First-principles data

Formula; Symmetry; System; Functional; Remark; Result; lab value
PON; C2; -; r²SCAN; -; r2SCAN high-frequency relative permittivity 2.72; -
Rh₃NiCo₂Li₂; P6̄m2; -; GGA-PBEsol; the magnetic order is undecided; net magnetic moment μ 0.67 μ_B/atom; -
RbF; Cmcm; -; HSE; -; calculated minimum vertical gap between the valence and conduction bands 8.01 eV; RbF (Fm-3m): band gap 10.3 eV
V2B2O5; Pna21; -; r2SCAN+U; -; "calculated density 4.19 g cm⁻³; energy above the convex hull of competing phases 117 meV per atom"; -
VPd₂Se₄; Pbam; -; r²SCAN; -; heat of formation -0.51 eV per atom; -
CoGaAl; Cmcm; -; r²SCAN; -; heat of formation -0.31 eV per atom; -
ZrPd₂BiS₆; P3̄m1; -; r2SCAN+rVV10; the magnetic order is undecided; net magnetic moment μ 0.05 μ_B/atom; -
MgSiB₂O₆; R3̄; -; r²SCAN; -; "calculated density 3.45 g cm⁻³; energy above the convex hull of competing phases 61 meV per atom; E_coh per atom 6.36 eV per atom"; -
Cu₂Y₂O₅; I4₁/amd; -; a study of an altermagnet's splitting in HSE06 (with r2SCAN's k-mesh correction); from a coarse k-mesh; HSE06-calculated average altermagnetic (AM) splitting of opposite-spin bands 0.101 eV; -
TaAs; P6₃/mmc; -; r²SCAN; -; heat of formation -0.20 eV per atom; -
Fe₅Nb₂Zr (0001); P6₃mc; -; r²SCAN; -; γ_surf 2.47 J/m2; -
MgPo; F-43m; (331) surface; r2SCAN+rVV10; may be polar; γ_surf 0.52 J/m2; -
AuTi₂Mg; P4₂/mmc; -; r²SCAN; -; "calculated density 7.71 g cm⁻³; energy above the convex hull of competing phases 110 meV per atom; E_coh per atom 3.92 eV per atom; density of states at the Fermi level 0.84 per eV per atom"; -
CoBa₄S₅; P2₁/c; -; r²SCAN; -; heat of formation -2.03 eV per atom; -
Cr₂ScLiSi₂; P4mm; -; r²SCAN; -; heat of formation -0.29 eV per atom; -
GaIrRh₂Mn₄ (1 1 2); I4̄m2; -; r²SCAN; -; work function 4.29 eV; -
MgCa₂Li₉OF₁₃; I4/mmm; -; r²SCAN; -; heat of formation -3.37 eV per atom; -
GaMn₂Si; Cmcm; -; r²SCAN; -; volume 13.5 A^3/atom; -
Hf2SiO6; P-1; -; r²SCAN; -; volume 11.1 A^3/atom; -
Sb₂B₄O₁₂C₂; P2₁/c; -; r2SCAN+rVV10; -; volume 12.9 A^3/atom; -
RbLi(NO3)2; Pc; -; HSE; -; calculated minimum vertical gap between the valence and conduction bands 5.35 eV; -
AlRhSr; P6̄2m; -; r²SCAN; -; net magnetic moment μ 0.00 μ_B/atom; -
CuRuFeMnTi₂; P4/nmm; -; r²SCAN; -; "calculated density 7.60 g cm⁻³; energy above the convex hull of competing phases 33 meV per atom; E_coh per atom 4.94 eV per atom; density of states at the Fermi level 0.38 per eV per atom"; -
FeMgTe₂; P3̄m1; double counting: fixed, bands: pbesol, kelvin: 600; PBEsol+DMFT at 600 K with a fixed double counting, paramagnetic; -; "DMFT bandgap Eg in the PM phase 0.0 eV; largest screened local moment along one axis from paramagnetic DMFT 3.09 μB; maximum instantaneous local moment along a single axis (DMFT) 3.17 μB"; -
TaIrNiTe₂; P6₃mc; -; r2SCAN+rVV10; -; volume 21.2 A^3/atom; -
PaThBiO₆; Imm2; wavelength: 589; HSE06 with independent particles, at long wavelengths; -; "static refractive index (HSE06, independent-particle approximation) 2.23; static birefringence Δn (HSE06, IPA) 0.035"; -
Bi₄GaZn₃Y; P1; -; r2SCAN+rVV10; -; heat of formation -0.23 eV per atom; -
MoGa₂O₆; P3̄1m; -; r²SCAN; -; net magnetic moment μ 0.00 μ_B/atom; -
Ba2HfOS3; C2/m; -; r²SCAN; -; "calculated density 5.47 g cm⁻³; energy above the convex hull of competing phases 0 meV per atom; E_coh per atom 5.80 eV per atom"; -
Bi₃RhCa₃; R3c; -; r²SCAN; -; net magnetic moment μ 0.00 μ_B/atom; -
Sn₃PbSe₄ (1 1 0); Pm3̄m; -; r2SCAN+rVV10; -; γ_surf 0.36 J/m2; -
BiAl₂Sb; I4̄2d; -; r2SCAN+rVV10; -; net magnetic moment μ 0.00 μ_B/atom; -